{"compound": "gallium aluminum antimonide GaAlSb2", "space_group": "Cm", "system": "(001) in-plane biaxial strain of +2.4%", "method": "PET-MAD-S 1.6 (machine-learned potential)", "cell volume per atom [A^3/atom]": 30.1}
{"compound": "Ta2Nb4CN2", "space_group": "C2", "system": "+0.5% uniaxial strain parallel to [001]", "method": "PBEsol", "cell volume per atom [A^3/atom]": 13.5}
{"compound": "barium calcium tungsten sulfide Ba2CaWS6", "space_group": "I4/m", "method": "PBEsol", "cell volume per atom [A^3/atom]": 24.3}
{"compound": "CoNiGeSi", "space_group": "P4mm", "method": "PET-OMat-S (machine-learned potential)", "cell volume per atom [A^3/atom]": 12.3}
{"compound": "Ba3ZrHf2O9", "space_group": "P4/mmm", "system": "+1.5% uniaxial strain along [001]", "method": "LDA", "cell volume per atom [A^3/atom]": 14.2}
{"compound": "niobium dioxide", "space_group": "I4_1/amd", "method": "SevenNet-l3i5 (machine-learned potential)", "cell volume per atom [A^3/atom]": 12.5, "measured": "NbO2 (I41/a): volume = 11.72 Å³/atom (diffraction)"}
{"compound": "sodium gallium telluride NaGaTe2", "space_group": "R3m", "method": "rev-vdW-DF2", "cell volume per atom [A^3/atom]": 32.2}
{"compound": "intermetallic NiAgAl2", "space_group": "R3m", "method": "PBE", "cell volume per atom [A^3/atom]": 15.1}
{"compound": "gallium aluminum arsenide GaAlAs2", "space_group": "Cm", "system": "(100) in-plane biaxial strain of -0.8%", "method": "PET-MAD-S 1.6 (machine-learned potential)", "cell volume per atom [A^3/atom]": 22.6}
{"compound": "InAlAsSb", "space_group": "P-4m2", "method": "r2SCAN", "cell volume per atom [A^3/atom]": 28.8}
{"compound": "ZnGe4S5", "space_group": "I4/mmm", "method": "PET-OMat-S (machine-learned potential)", "cell volume per atom [A^3/atom]": 20.0}
{"compound": "magnesium tin nitride", "space_group": "R-3m", "method": "PBE", "cell volume per atom [A^3/atom]": 15.9}
{"compound": "spinel Sn3N4", "space_group": "Fd-3m", "system": "at 6 GPa", "method": "LDA", "cell volume per atom [A^3/atom]": 12.4}
{"compound": "Mg3S2Se", "space_group": "P-6m2", "method": "PBEsol", "cell volume per atom [A^3/atom]": 18.6}
{"compound": "intermetallic HfZrW2Cr2", "space_group": "Imm2", "method": "SevenNet-0 (machine-learned potential)", "cell volume per atom [A^3/atom]": 16.9}
{"compound": "Sb4SeTe5", "space_group": "Cm", "method": "LDA", "cell volume per atom [A^3/atom]": 30.0}